r2SCAN+rVV10 gives DyLiRb<sub>2</sub>Br<sub>6</sub> (Fm-3m) a volume of 31.9 Å³ per atom. Measurements on DyLiRb2Br6 (I4/mmm) find a volume of 32.70 Å³/atom (diffraction).

DFT-r2SCAN predicts that Sc6Sn2P (P-62m) has an electrons per atom (filled shells, Sc 3d) of 1.9, a band centre from the Fermi level (filled shells, Sc 3d) of -1.45 eV, an electrons per atom (filled shells, Sn 5s) of 1.4, a band centre from the Fermi level (filled shells, Sn 5s) of -7.76 eV, an electrons per atom (filled shells, Sn 5p) of 3.4 and a band centre from the Fermi level (filled shells, Sn 5p) of -2.40 eV.

DFT-r2SCAN gives ZnMgBa (C2/m) a resistivity times mean free path along worst axis of 31.2 ×10⁻¹⁶ Ω m².

r2SCAN with spin–orbit coupling gives PaNiLiS<sub>3</sub> (P2<sub>1</sub>/m) a valence spin splitting of 0.00 meV, a valence spin splitting coefficient α of 0.00 eV Å, a conduction spin splitting of 0.00 meV and a conduction spin splitting coefficient α of 0.00 eV Å.

r2SCAN+rVV10 gives UTlLiTe<sub>3</sub> (Cmcm) a mean Bader basin volume (Li) of 3.8 Å³, a mean Bader basin volume (Tl) of 32.1 Å³, a mean Bader basin volume (U) of 23.0 Å³ and a mean Bader basin volume (Te) of 44.4 Å³.

r2SCAN+rVV10 shifted to the HSE06 gap predicts that Tm<sub>2</sub>DyTl<sub>3</sub>Se<sub>6</sub> (C2/m) has a refractive index at long wavelengths of 2.74, an electronic permittivity of 7.49, a refractive index at 589 nm of 2.98, a birefringence at long wavelengths of 0.111, a birefringence at 589 nm of 0.143 and an onset of direct absorption at 1 per μm of 2.96 eV.

DFT-r2SCAN predicts that LaNiCu (C2/m) has a mean Bader charge (La) of 1.27 e, a mean Bader charge (Ni) of -0.75 e and a mean Bader charge (Cu) of -0.53 e.

r2SCAN+U+rVV10 gives VCoKCl<sub>6</sub> (C2) an electrons per atom (filled shells, K 3p) of 6.0, a band centre from the valence band top (filled shells, K 3p) of -12.06 eV, an electrons per atom (filled shells, Co 3d) of 7.2, a band centre from the valence band top (filled shells, Co 3d) of -3.26 eV, an electrons per atom (filled shells, V 3d) of 3.4 and a band centre from the valence band top (filled shells, V 3d) of -1.87 eV.

r2SCAN+rVV10 gives ZnCaSb<sub>2</sub> (I4/mmm) a volume of 25.3 Å³ per atom.

r2SCAN+U shifted to the HSE06 gap predicts that CrCaO<sub>3</sub> (P-1) has a refractive index at long wavelengths of 2.20, an electronic permittivity of 4.86, a refractive index at 589 nm of 2.40, a birefringence at long wavelengths of 0.334, a birefringence at 589 nm of 0.544 and an onset of direct absorption at 1 per μm of 2.40 eV.

DFT-r2SCAN predicts that Ru<sub>2</sub>CoMo (P4/mmm) has an interband ε2 (0.5 eV) of 105, an interband ε2 (0.75 eV) of 87, an interband ε2 (1 eV) of 86, an interband ε2 (1.25 eV) of 73, an interband ε2 (1.5 eV) of 64 and an interband ε2 (2 eV) of 50.

DFT-r2SCAN gives Rh<sub>4</sub>ZrSr<sub>2</sub>Sb<sub>3</sub> (P-4m2) a states at Fermi level with spin-orbit coupling of 0.52 per eV per atom.

DFT-r2SCAN predicts that Sc6Ni7Zn16 (Fm-3m) has a reflectance (450 nm) of 54 %, a reflectance (550 nm) of 56 %, a reflectance (633 nm) of 55 % and a reflectance (650 nm) of 56 %.

DFT-r2SCAN predicts that Al<sub>2</sub>Ag<sub>6</sub>Mg (P4<sub>2</sub>/mnm) has a mean Bader charge (Mg) of 1.59 e, a mean Bader charge (Ag) of -0.57 e and a mean Bader charge (Al) of 0.90 e.

DFT-r2SCAN predicts that Sn4SeS3 (Pmn21) has a r2SCAN gap without the coupling of 0.52 eV. Measurements on SnS0.75Se0.25 (alloy, orthorhombic, Pnma) find a smallest direct gap of 1.2 eV (film, UV-Vis transmission).

r2SCAN+rVV10 predicts that TlFrO (C2/m) has a nearest neighbours (Tl–O) of 2.32 Å and a nearest neighbours (Fr–O) of 3.02 Å.

DFT-r2SCAN gives HfTaNb4 (C2/m) a resistivity times mean free path along worst axis of 8.69 ×10⁻¹⁶ Ω m².

DFT-r2SCAN predicts that Rh<sub>5</sub>Ge<sub>2</sub>As (Pbam) has an electrons per atom (filled shells, As 4s) of 1.5, a band centre from the Fermi level (filled shells, As 4s) of -12.81 eV, an electrons per atom (filled shells, As 4p) of 3.3 and a band centre from the Fermi level (filled shells, As 4p) of -5.39 eV.

DFT-r2SCAN predicts that Al<sub>2</sub>PtCa (R3m) has a mean Bader basin volume (Ca) of 15.2 Å³, a mean Bader basin volume (Pt) of 42.1 Å³ and a mean Bader basin volume (Al) of 14.2 Å³.

r2SCAN+rVV10 predicts that KEuBr3 (R-3) has an electron density of states mass of 0.24 m_e, an effective density of conduction states at 300 K of 2.9e+18 per cm³, a distance to the next conduction band of its spin of 0.79 eV, a distance to the conduction bottom of the other spin of 0.16 eV, a hole density of states mass of 32 m_e and an effective density of valence states at 300 K of 4.6e+21 per cm³.

r2SCAN+rVV10 shifted to the HSE06 gap gives C<sub>13</sub>H<sub>14</sub>Cl<sub>2</sub>N<sub>4</sub>OZn (P2/c) a refractive index at long wavelengths of 1.75, an electronic permittivity of 3.07, a refractive index at 589 nm of 1.79, a birefringence at long wavelengths of 0.136, a birefringence at 589 nm of 0.156 and a Abbe number of 29.

DFT-r2SCAN gives La2MgAlN (P4/mmm) a volume of 23.3 Å³ per atom.

DFT-r2SCAN gives Er3Cu3Sb4 (I-43d) a quadrupole coupling size (Sb) of 217 MHz and a highest NQR line (Sb) of 65.1 MHz.

r2SCAN shifted to the HSE06 gap gives LiYHf2N4 (Cmcm) a refractive index at long wavelengths of 2.81, an electronic permittivity of 7.90, a refractive index at 589 nm of 3.16, a birefringence at long wavelengths of 0.246, a birefringence at 589 nm of 0.567 and an onset of direct absorption at 1 per μm of 1.90 eV.